First-principles data

| Crystal | Space group | System | measured | Theory | Remark | Result |
|---|---|---|---|---|---|---|
| Pt$_{3}$NiSi$_{4}$ | P2$_{1}$/m, monoclinic | - | - | DFT-r2SCAN | - | formation energy per atom -0.63 eV atom⁻¹ |
| antiperovskite Sc3InN | Pm-3m | (111) surface | - | DFT-r2SCAN | - | workfunction 4.24 eV |
| RuBe$_{8}$Zn$_{7}$S$_{16}$ | P1, triclinic | - | - | DFT-r2SCAN | - | crystal density 3.49 g/cm^3; energy relative to competing phases 127 meV/atom; E$_{coh}$ 3.88 eV atom⁻¹ |
| WSrBa$_{2}$O$_{6}$ | R-3, rhombohedral | (10-11) face | - | DFT-r2SCAN | - | surface energy per unit area 1.05 J m-2 |
| TiBa$_{2}$O$_{4}$ | I4/mmm, tetragonal | - | TiBa2O4 (P21/c): density = 5.3 g/cm³ (pycnometric) | DFT-r2SCAN | - | crystal density 5.99 g/cm^3; energy relative to competing phases 15 meV/atom; E$_{coh}$ 6.15 eV atom⁻¹ |
| WHf$_{5}$Ba$_{24}$O$_{36}$ | P-3, trigonal | - | - | DFT-r2SCAN | - | crystal density 6.84 g/cm^3; energy relative to competing phases 71 meV/atom; E$_{coh}$ 5.94 eV atom⁻¹ |
| RuMo$_{2}$B$_{2}$ | Pnnm, orthorhombic | - | - | DFT-r2SCAN | - | crystal density 9.49 g/cm^3; energy relative to competing phases 15 meV/atom; E$_{coh}$ 6.39 eV atom⁻¹; density of states at the Fermi energy 0.64 per eV per atom |
| Mo$_{4}$Sm$_{2}$BaO$_{16}$ | C2/c, monoclinic | - | - | DFT-HSE06 | - | crystal density 5.34 g/cm^3 |
| Zr$_{8}$Mg | I4/mmm, tetragonal | - | - | DFT-r2SCAN | - | formation energy per atom 0.05 eV atom⁻¹ |
| HfTl$_{2}$S$_{3}$ | P2$_{1}$/m, monoclinic | V$_\text{S}$ center | - | the study of a defect (r2SCAN+rVV10, against HSE06's band edges) | - | defect formation energy (DFE) with E$_{F}$ at the center of the band gap, under defect-favoring growth conditions 0.83 eV |
| V2MoO8 | Cmm2 | - | - | DFT-HSE06 | - | calculated band gap 2.12 eV |
| TiZn8In7P8S8 | R3m | - | - | B3LYP | - | crystal density 4.08 g/cm^3; energy relative to competing phases 79 meV/atom |
| Zn$_{3}$Pd$_{4}$Y$_{2}$ | Cmce, orthorhombic | (0 0 1) face | - | DFT-r2SCAN | - | surface energy per unit area 1.38 J m-2 |
| Ba8La15SbO32 | R-3m | - | - | DFT-HSE06 | - | calculated band gap 3.43 eV |
| In$_{4}$Zn$_{7}$Ag$_{4}$CaTe$_{16}$ | I-4, tetragonal | ISPIN = 1 | - | HSEsol | - | formation energy per atom -0.52 eV atom⁻¹ |
| Nb6RhAu | Pm-3 | - | - | DFT-r2SCAN | +2.08 eV and +1.89 eV on other faces | difference in adsorption energy (H minus CO) at the r2SCAN level 2.14 eV |
| Hf$_{7}$SrNaO$_{16}$ | P1, triclinic | - | - | PBE0 | - | calculated band gap 2.60 eV |
| V$_{2}$Ba$_{3}$S$_{8}$ | R-3m, rhombohedral | - | - | r2SCAN+rVV10 | - | shear modulus μ 19 GPa; modulus of elasticity 51 GPa |
| SrAs2O6 | P-31m | - | - | DFT-HSE06 | - | calculated band gap 5.55 eV |
| GdK$_{3}$F$_{6}$ | P2$_{1}$/c, monoclinic | - | - | an estimate of Ce³⁺'s light (PBEsol ΔSCF and a learned potential's force constants) | - | Ce(III) luminescence Stokes shift (est.) 0.16 eV; estimated bandwidth of each component of the Ce³⁺ emission doublet at 300 K 163 meV |
| Ba3Sr4O7 | Immm | (010) surface | - | DFT-r2SCAN | - | surface energy per unit area 0.50 J m-2 |
| Sr$_{3}$SiO | Pnma, orthorhombic | - | - | r2SCAN+rVV10 | - | particle elongation (Gibbs–Wulff construction) 1.014; flatness of the Wulff polyhedron 1.04; surface area fraction of the dominant form on the equilibrium crystal shape 59 %; ⟨γ⟩_Wulff 0.80 J m-2; 5 nm particle formation energy -1.362 eV atom⁻¹; ECS sphericity 0.91 |
| AlCo$_{8}$Zr$_{3}$ | R3m, rhombohedral | (10-17) face | - | DFT-r2SCAN | - | surface energy per unit area 2.34 J m-2 |
| Pt$_{24}$AgCa$_{7}$O$_{48}$ | Cmmm, orthorhombic | - | - | DFT-r2SCAN | - | crystal density 10.23 g/cm^3; energy relative to competing phases -3 meV/atom; E$_{coh}$ 4.79 eV atom⁻¹; density of states at the Fermi energy 0.14 per eV per atom |